- FeSi2 in Cmce: r2SCAN0 Fe spin magnetic moment m_s 1.37 Bohr magnetons
- LuFe2O4 in R-3m: HSE06 calculated direct band gap 1.35 eV; vs lab value: optical gap 0.5 eV (roughly, the onset of charge transfer from Fe²⁺ to Fe³⁺, at an unstated temperature, from optical transmittance, on a single crystal)
- orthorhombic EuCdGeS4 in Ama2: r2SCANh calculated bandgap energy 1.45 eV; vs lab value: band gap 2.5 eV (orthorhombic)
- monoclinic Li2In2SiS6 in Cc: optB88-vdW calculated direct band gap 1.99 eV; vs lab value: band gap 3.61 eV (powder)